Cs2CdGe3Se8 (P212121) / PBE0 / enthalpy of formation: -0.75 eV per atom
cubic CdF2 / rVV10 / G_iso: 29.4 GPa / isotropic modulus of elasticity E: 80.7 GPa / effective isotropic Poisson ratio: 0.370 / C11: 172 GPa / C12: 69.4 GPa / C13: 69.4 GPa [measured: shear modulus 32.62 GPa (fluorite, 295 K, Hill average of single-crystal constants, ultrasonic pulse), Poisson's ratio 0.358 (fluorite, 295 K, Hill average of single-crystal constants, ultrasonic pulse), C11 182.7 GPa, C12 66.2 GPa (fluorite, single crystal, 295 K)]
NaCrSi2O6 pyroxene / AM05 / volume per atom: 10.6 Å^3/atom [measured: volume 10.50 Å³/atom (297 K, diffraction)]
C (Fd-3m) / DFT (r2SCAN) / static dielectric constant ε0: 5.8 [measured: static permittivity 5.58 (diamond, 300 K, 0 to 3 kHz)]
AlH3 (R-3c) / DFT-PBE / enthalpy of formation: 0.00 eV per atom [measured: formation enthalpy -2.73 kcal/mol, or -0.0296 eV/atom (298 K)]
BaFe2Se3 (Pnma) / vdW-DF3-opt2 / volume per atom: 23.1 Å^3/atom [measured: volume 24.50 Å³/atom (5 K, diffraction)]
yttrium gallium garnet (Y3Ga5O12) / DFT (r2SCAN) / longitudinal acoustic velocity (vL): 7.15 km/s / S-wave velocity VS: 3.94 km/s / Debye characteristic temperature: 578 K [measured: Debye temperature 585 K (garnet, from elastic constants)]
Y3Fe5O12 (Ia-3d) / revPBE+D3 / high-frequency dielectric constant: 9.09 [measured: electronic permittivity 5 (garnet, approximate value)]
CrSb2 (Pnnm) / DFT-PBE / spin magnetic moment of Cr: 2.59 Bohr magnetons [measured: ordered moment 1.94 μB (marcasite/loellingite type, for Cr, 4 K, neutron diffraction)]
Y2Mo4O15 (P21/c) / hybrid DFT (HSE06) / calculated energy band gap: 4.95 eV [measured: band gap 3.5 eV (monoclinic, powder, UV-vis diffuse reflectance)]
geikielite (MgTiO3) (R-3) / DFT-PBE / static dielectric constant ε0: 20.2 [measured: static permittivity 17]
karelianite (V2O3) / revPBE (remark: in its own antiferromagnetic order) / magnetic moment per atom: 0.00 μB/atom
Mn2SiO4 olivine / DFT (r2SCAN) (remark: in its own antiferromagnetic order) / magnetic moment per atom: 0.00 μB/atom
IrSb3 (Im-3) / revPBE / volume per atom: 26.2 Å^3/atom [measured: volume 24.76 Å³/atom (diffraction)]
3C-GaP / AM05 / G_iso: 53.9 GPa / isotropic modulus of elasticity E: 133 GPa / effective isotropic Poisson ratio: 0.232 / C11: 133 GPa / C12: 57.1 GPa / C13: 57.1 GPa [measured: shear modulus 56.5 GPa, Young's modulus 140 GPa, Poisson's ratio 0.31 (single crystal), C11 141 GPa, C12 62.03 GPa]
orpiment (As2S3), structure from r2SCAN with the rVV10 vdW correction / RPA / enthalpy of formation: -0.20 eV per atom [measured: formation enthalpy -22.156 kcal/mol, or -0.19216 eV/atom (orpiment, 298 K)]
layered perovskite Sr2RuO4 (I4/mmm) / r2SCAN0 / calculated minimum vertical gap between the valence and conduction bands: 2.55 eV
Ti5Ge3 (P63/mcm) / rVV10 / enthalpy of formation: -0.61 eV per atom [measured: formation enthalpy -558.4 kJ/mol (powder, 298 K, Knudsen effusion mass spectrometry)]
wurtz-stannite AgCd2GaS4 / vdW-DF-cx / enthalpy of formation: -0.56 eV per atom
ZB GaAs / PBE+D3 / calculated minimum vertical gap between the valence and conduction bands: 0.43 eV [measured: band gap 1.42 eV (zincblende, 300 K, spectroscopic ellipsometry)]
C15 ZrV2 (Fd-3m) / revPBE / longitudinal acoustic velocity (vL): 4.71 km/s / S-wave velocity VS: 0.948 km/s / Debye characteristic temperature: 125 K [measured: Debye temperature 229.5 K (polycrystal, 295 K, from elastic constants, resonant ultrasound spectroscopy)]
YAlO3 (Pnma) / r2SCAN+rVV10 / compression modulus: 213 GPa [measured: bulk modulus 192 GPa (isothermal equation of state from diffraction to 8.8 GPa)]
monoclinic Cu2GeS3 (Cc) / r2SCAN0 / G_iso: 36.6 GPa / isotropic modulus of elasticity E: 95.2 GPa / effective isotropic Poisson ratio: 0.299 / C11: 138 GPa / C12: 52.6 GPa / C13: 44.6 GPa
tetragonal Heusler Rh2FeSn / RPBE / enthalpy of formation: -0.29 eV per atom
2H-MoSe2 (P63/mmc) / hybrid DFT (HSE06) / unit-cell parameter a: 3.282 angstrom / unit-cell parameter c: 14.598 angstrom [measured: a = 3.287, c = 12.925 Å (drysdallite)]
CsGdZnTe3 (Cmcm) / DFT (r2SCAN) / unit-cell parameter a: 4.452 angstrom / b lattice parameter: 17.113 angstrom / unit-cell parameter c: 11.828 angstrom [measured: a = 4.416, b = 16.715, c = 11.699 Å (153 K, X-ray diffraction, on the paper's own axes)]
TlAsSe2 (P21/c) / revPBE (remark: it relaxed far from the starting structure) / calculated minimum vertical gap between the valence and conduction bands: 1.53 eV
zinc-blende AlAs (F-43m) / PBE+D3 / longitudinal acoustic velocity (vL): 5.84 km/s / S-wave velocity VS: 3.30 km/s / Debye characteristic temperature: 383 K [measured: longitudinal speed of sound 5.7 km/s (approximate, derived from GaAs/AlAs superlattice line frequencies with elastic model, along growth axis, Raman folded acoustic phonons), Debye temperature 417 K (cubic, 300 K)]
perovskite RbCoF3 / BLYP / static dielectric constant ε0: 8.8 [measured: static permittivity 6.32 (infrared reflectivity fit)]
LaB4 (P4/mbm) / r2SCAN+D3 / enthalpy of formation: -0.64 eV per atom
AlV4S8 (F-43m) / RPBE / unit-cell parameter a: 9.833 angstrom [measured: a = 9.656 Å (X-ray powder diffraction)]
IrO2 (P42/mnm) / MS2 / volume per atom: 10.6 Å^3/atom [measured: volume 10.68 Å³/atom (diffraction)]